Simulation summary

## Co3Ni in P-6m2
rSCAN results
net spin moment: 1.47 μB per atom

## C7H8O2Te in P-1, at 1 GPa
DFT-LDA results
calculated electronic band gap: 1.72 eV

## CsGeO<sub>6</sub>Cl in P312, No. 149
DFT (PBEsol) results
Voigt–Reuss–Hill shear modulus: 30.46 GPa
Young's modulus (Voigt–Reuss–Hill average): 79.26 GPa
elastic stiffness constant C<sub>11</sub>: 181.1 GPa
elastic stiffness constant C<sub>12</sub>: 77.14 GPa
elastic stiffness constant C<sub>13</sub>: 17.63 GPa
elastic stiffness constant C<sub>33</sub>: 82.27 GPa

## SrYZn<sub>2</sub>Ga<sub>2</sub> in P-3m1, No. 164
LDA (VWN) results
calculated electronic band gap: 0.00 eV

## PtCo<sub>3</sub>Pd in Imm2, No. 44, using the FeCo<sub>3</sub>Pd cell parameters
PBEsol+DMFT results
largest local d moment surviving at long times in the paramagnet: 1.034 μ_B
largest instantaneous d-electron local moment: 1.697 μ_B
quasiparticle mass renormalisation: 2.423

## VCo<sub>2</sub>Pb in I4/mmm, No. 139, using the VCo<sub>2</sub>Ge cell parameters
PBEsol+DMFT results
largest local d moment surviving at long times in the paramagnet: 0.452 μ_B
largest instantaneous d-electron local moment: 1.857 μ_B
quasiparticle mass renormalisation: 1.647

## Zr<sub>2</sub>Sn in I4/mcm, No. 140
revTPSS results
remark: doubtful: it includes the strain energy of another functional's geometry
E<sub>f</sub>: -0.56 eV per atom

## RhPt<sub>6</sub>Ag<sub>3</sub> in P3m1, No. 156
PBEsol+DMFT results
calculated electronic band gap: 0.00 eV

## TiZrVTe<sub>6</sub> in Cm, No. 8, +1.6% biaxial strain in (001), no Poisson relaxation
r2SCAN meta-GGA results
density of states N(E) averaged over approximately E<sub>F</sub> ± 0.2 eV: 0.355 states/eV per atom
electron spin polarization in an energy window around E<sub>F</sub>: 40.33 %
highest spin moment of any atom: 1.901 μ_B

## GaSiGe<sub>2</sub>C<sub>3</sub>N in Pm, No. 6
HSE06+BSE results
n(589 nm) with excitonic effects: 2.714

## NbIr in P4/mmm, No. 123, biaxially strained by -1.6% in the (100) plane
r2SCAN meta-GGA results
remark: doubtful
E<sub>strain</sub>: 14.11 meV per atom

## Cr2PtB2 in Immm
r2SCAN meta-GGA results
remark: not the ground state; doubtful
theoretical density: 10.59 g/cm³
mean nearest-neighbor separation: 1.986 Å
unit-cell parameter a: 3.138 Å
lattice constant b: 4.655 Å
unit-cell edge length c: 6.887 Å
average distance from the Pt site to its 4 nearest neighbors: 2.159 Å

## BSiSbN4 in R3
PET-OMat-S (machine-learned potential) results
remark: without LO-TO splitting
highest-frequency Γ mode without LO–TO splitting: 1195 cm-1

## In<sub>3</sub>B<sub>3</sub>N<sub>4</sub>P<sub>2</sub> in Amm2, No. 38, at 10 GPa
r2SCAN+D3(BJ) results
calculated electronic band gap: 0.00 eV

## Co3PdNi4 in Pmm2
EAM (force field) results
remark: without LO-TO splitting
highest-frequency Γ mode without LO–TO splitting: 303 cm-1

## Pb<sub>2</sub>Cd<sub>3</sub>SeTe<sub>4</sub> in I4mm, No. 107, at 1.5 GPa
MACE-MPA-0 (machine-learned potential) results
mean atomic volume: 29.8 A^3/atom

## K2LiScBr6 in I4/m
HSE06 hybrid DFT results
mean atomic volume: 30.2 A^3/atom

## Hf<sub>2</sub>C in P-3m1, No. 164, using the Ta<sub>2</sub>C cell parameters
DFT (PBEsol) results
elastic stiffness constant C<sub>13</sub>: 150.0 GPa
elastic stiffness constant C<sub>33</sub>: 432.4 GPa
elastic stiffness constant C<sub>44</sub>: 64.55 GPa
polycrystalline Poisson's ratio ν (Hill average): 0.319
aggregate compressional wave velocity V<sub>P</sub>: 5.120 km/s
transverse acoustic velocity v<sub>T</sub> in polycrystalline form: 2.640 km/s

## CO2 in I-42d
MACE-MPA-0 (machine-learned potential) results
K<sub>0</sub>: 131 GPa
experiment: bulk modulus = 136 GPa (V (partially collapsed β-cristobalite), EOS fit to 8-65 GPa data, XRD equation of state)

## TiRhCoTl in I-4m2, No. 119
OFR2 results
net spin moment: 0.00 μB per atom

## Ir2Co8Ni in C2/m
r2SCAN meta-GGA results
theoretical density: 11.93 g/cm³
mean nearest-neighbor separation: 2.459 Å
unit-cell parameter a: 12.77 Å
lattice constant b: 3.640 Å
unit-cell edge length c: 5.730 Å
lattice angle β of the conventional cell: 107.0 deg

## MoReS4 in P-3m1, at 1.5 GPa
r2SCAN+D3(BJ) results
unit-cell parameter a: 3.170 Å
unit-cell edge length c: 23.80 Å
theoretical density: 6.578 g/cm³
mean nearest-neighbor separation: 2.390 Å
shortest Re–neighbor distance in the first coordination shell: 2.374 Å
distance from rhenium to the furthest atom in its first coordination sphere: 2.393 Å

## Ba<sub>2</sub>IrNiZn<sub>6</sub> in R-3m, No. 166, [1-100] axis strained uniaxially by +2%
r2SCAN meta-GGA results
calculated electronic band gap: 0.00 eV

## RbHg<sub>2</sub>InTe<sub>4</sub> in I222, No. 23
DFT-LDA results
mean atomic volume: 35.0 A^3/atom

## CrW<sub>3</sub>C<sub>2</sub>N<sub>2</sub> in P3m1, No. 156
HSE06 hybrid DFT results
calculated electronic band gap: 0.00 eV

## Co<sub>2</sub>AlSn<sub>2</sub> in P-3m1, No. 164
DFT-LDA results
density of states N(E) averaged over approximately E<sub>F</sub> ± 0.2 eV: 0.326 states/eV per atom

## Fe3Pt4Ga in Pmmm
DFT (PBEsol) results
theoretical density: 15.43 g/cm³
mean nearest-neighbor separation: 2.633 Å
unit-cell parameter a: 3.689 Å
lattice constant b: 3.858 Å
unit-cell edge length c: 7.694 Å
average distance from the Ga site to its 12 nearest neighbors: 2.715 Å

## Zn2Hg2S3Te in R3m
PET-MAD-S 1.6 (machine-learned potential) results
elastic stiffness constant C<sub>44</sub>: 16.66 GPa
polycrystalline Poisson's ratio ν (Hill average): 0.352
aggregate compressional wave velocity V<sub>P</sub>: 3.582 km/s
transverse acoustic velocity v<sub>T</sub> in polycrystalline form: 1.713 km/s
Debye temperature from elastic constants: 196.1 K

## rhombohedral Sb2Te3 in R-3m
r2SCAN+D3(BJ) results
mean atomic volume: 32.7 A^3/atom
experiment: volume = 31.24 Å³/atom (diffraction)

## Ag<sub>3</sub>LaZr<sub>2</sub> in P4/mmm, No. 123
HSE06 hybrid DFT results
density of states N(E) averaged over approximately E<sub>F</sub> ± 0.2 eV: 0.817 states/eV per atom

## RuFeCoGa in F-43m, No. 216
DFT (PBEsol) results
mean atomic volume: 12.2 A^3/atom

## CeNi<sub>2</sub>In in Fm-3m, No. 225
PBEsol+SOC results
density of states N(E) averaged over approximately E<sub>F</sub> ± 0.2 eV: 1.426 states/eV per atom